Q: What does PBE+D3(BJ) give for CuBiSe2 in Pmmn (+1.6% biaxial strain in the (010) plane)?
A: The density of states within about 0.2 eV of the Fermi energy is 0.248 states/eV per atom and the E_strain is 2.781 meV/atom.

Q: What does GGA-PBEsol give for ZrPd2NiGe4 in Pm?
A: The density of states within about 0.2 eV of the Fermi energy is 0.480 states/eV per atom.

Task: estimate the GGA-PBEsol result for HfWN2 in P3m1.
Answer: density of states within about 0.2 eV of the Fermi energy 0.265 states/eV per atom and average Fermi velocity 2.315 10⁵ m/s

Q: What does r2SCAN+SOC give for ordered Zr0.25Ti0.75Si0.75Ge0.25 in Pm (on the lattice of NbTi3Si3Ge)?
A: The density of states within about 0.2 eV of the Fermi energy is 0.280 states/eV per atom.

Q: What does rSCAN give for MoC2 in P6222?
A: The density of states within about 0.2 eV of the Fermi energy is 0.358 states/eV per atom.

Task: estimate the GGA-PBE result for NaLiFe2Bi2 in P4mm.
Answer: density of states within about 0.2 eV of the Fermi energy 0.333 states/eV per atom and maximum site-projected spin moment 2.642 Bohr magnetons

Task: estimate the GGA-PBE result for RhNiAl2 in P4/mmm (-1.2% biaxial strain in the (001) plane).
Answer: density of states within about 0.2 eV of the Fermi energy 0.394 states/eV per atom and average Fermi velocity 5.035 10⁵ m/s

Task: estimate the GGA-PBE result for AuInPtSn in F-43m.
Answer: density of states within about 0.2 eV of the Fermi energy 0.511 states/eV per atom and average Fermi velocity 8.585 10⁵ m/s

Q: What does LDA give for SnAg2Cu in Fm-3m (at 12 GPa)?
A: The density of states within about 0.2 eV of the Fermi energy is 0.201 states/eV per atom.

Task: estimate the TPSS result for monoclinic titanium monoxide in C2/m (-3% biaxial strain in the (001) plane) (remark: doubtful: the average over energy may be far from the value at the Fermi level itself, and can even change the other way).
Answer: density of states within about 0.2 eV of the Fermi energy 0.351 states/eV per atom

Task: estimate the r²SCAN result for TaMoS4 in Pm.
Answer: density of states within about 0.2 eV of the Fermi energy 0.401 states/eV per atom

In experiments on Ni0.5Pt0.5 (alloy, Fm-3m), the ordered moment is 0.28 μB (for Ni, magnetic diffuse neutron scattering).
Task: estimate the r²SCAN result for L10 NiPt in P4/mmm.
Answer: density of states within about 0.2 eV of the Fermi energy 1.007 states/eV per atom, average Fermi velocity 4.275 10⁵ m/s, spin polarisation near the Fermi level -62.18 % and maximum site-projected spin moment 0.963 Bohr magnetons

Q: What does GGA-PBE give for Cu3In3N2Bi2 in P4mm?
A: The density of states within about 0.2 eV of the Fermi energy is 0.448 states/eV per atom.

In experiments on TaN (hcp), the Young's modulus is 575.6 GPa.
Task: estimate the r²SCAN result for θ-tantalum nitride.
Answer: density of states within about 0.2 eV of the Fermi energy 0.028 states/eV per atom, G_Hill 258.7 GPa, isotropic Young's modulus in the Voigt–Reuss–Hill (VRH) scheme 626.5 GPa, elastic stiffness constant C11 680.9 GPa, elastic stiffness constant C12 213.1 GPa and elastic stiffness constant C13 150.8 GPa

Task: estimate the LDA result for Os in P63/mmc (+2% biaxial strain in the (11-20) plane).
Answer: density of states within about 0.2 eV of the Fermi energy 0.615 states/eV per atom, average Fermi velocity 7.806 10⁵ m/s, E_strain 31.62 meV/atom and average in-plane normal stress (+ tensile, − compressive) 17.82 GPa

Q: What does GGA-PBE give for RbFePBr in Cc (remark: doubtful)?
A: The density of states within about 0.2 eV of the Fermi energy is 0.621 states/eV per atom.

Q: What does GGA-PBE give for Mg2InSbO2 in I4/mmm (at 4 GPa)?
A: The density of states within about 0.2 eV of the Fermi energy is 0.194 states/eV per atom.

Q: What does GGA-PBEsol give for CrRuAs2 in Pmc21 (on the lattice of CrFeAs2)?
A: The density of states within about 0.2 eV of the Fermi energy is 0.651 states/eV per atom, the spin polarisation near the Fermi level is 2.55 % and the maximum site-projected spin moment is 1.446 Bohr magnetons.

Q: What does GGA-PBE give for W2CoAg in Pmmm (on the lattice of Ru2CoAg)?
A: The density of states within about 0.2 eV of the Fermi energy is 0.805 states/eV per atom, the average Fermi velocity is 3.088 10⁵ m/s, the spin polarisation near the Fermi level is 12.57 %, the free-carrier plasma energy averaged over all directions is 4.703 eV and the bulk resistivity × MFP, directional mean is 10.13 10⁻¹⁶ Ω m².

Task: estimate the AM05 result for NiTi in P21/m.
Answer: density of states within about 0.2 eV of the Fermi energy 0.704 states/eV per atom and average Fermi velocity 2.003 10⁵ m/s

Q: What does r²SCAN give for Ti2CuAl in Cmmm (+2.4% uniaxial strain along [100])?
A: The density of states within about 0.2 eV of the Fermi energy is 0.987 states/eV per atom, the average Fermi velocity is 3.013 10⁵ m/s, the E_strain is 2.776 meV/atom and the uniaxial stress (tension positive) is 2.369 GPa.

Q: What does r²SCAN give for MoAg in Pm-3m?
A: The density of states within about 0.2 eV of the Fermi energy is 1.272 states/eV per atom and the average Fermi velocity is 4.191 10⁵ m/s.

Task: estimate the GGA-PBEsol result for PbAlAsSe in P4/mmm.
Answer: density of states within about 0.2 eV of the Fermi energy 0.228 states/eV per atom and average Fermi velocity 10.07 10⁵ m/s

Q: What does MS2 give for RuCo2 in Amm2 (remark: doubtful: the cell isn't fully relaxed)?
A: The density of states within about 0.2 eV of the Fermi energy is 1.117 states/eV per atom, the spin polarisation near the Fermi level is -4.46 % and the maximum site-projected spin moment is 1.831 Bohr magnetons.